| Crystal | Symmetry | Case | Functional | Bulk modulus [GPa] | observed |
|---|---|---|---|---|---|
| InGa3AsBi3 | Amm2, no. 38 | - | DFT (PBEsol) | 44 | - |
| Hf3Pd | Pm-3n | - | PET-OMat-S (machine-learned potential) | 119 | - |
| GaS (gallium monosulfide) | Pnnm, no. 58 | - | DFT (PBEsol) | 29 | GaS (P63/mmc): bulk modulus = 37 GPa |
| W3TaS8 | P-6m2, no. 187 | - | GFN1-xTB (tight binding) | 62 | - |
| Pd7Pb | Fm-3m | - | r2SCAN meta-GGA | 165 | - |
| MgSiN2 | Cm | - | r2SCAN meta-GGA | 187 | MgSiN2 (Pna21): bulk modulus = 184 GPa (powder) |
| CaSnCl4 | C2/m, no. 12 | - | r2SCAN+rVV10 | 19 | - |
| Ru2Ni4CoCu | C222, no. 21 | - | DFT (PBEsol) | 260 | - |
| VIrGe | P-42m, no. 111 | - | PET-OMat-S (machine-learned potential) | 180 | - |
| MgHfO3 (magnesium hafnate) | R-3, no. 148 | - | MACE-MPA-0 (machine-learned potential) | 143 | - |
| VRh2 | I4/mmm, no. 139 | in the CrRh2 lattice | r2SCAN meta-GGA | 308 | - |
| Mg4SSe2Te | R3m, no. 160 | - | PET-MAD-S 1.6 (machine-learned potential) | 46 | - |
| Mg2ZrTiPt4Bi4 | I-4, no. 82 | - | SevenNet-l3i5 (machine-learned potential) | 95 | - |
| CaAu4Pt2 | I4/mmm, no. 139 | - | PET-OMAD-S (machine-learned potential) | 152 | - |
| TiTe2 | P63/mmc | - | r2SCAN+D3(BJ) | 34 | TiTe2 (1T, CdI2-type trigonal, P-3m1): bulk modulus = 28.6 GPa (powder, high-pressure synchrotron XRD) |
| rutile (titania) | - | - | GFN1-xTB (tight binding) | 146 | bulk modulus = 215.5 GPa (rutile, adiabatic, ultrasonic) |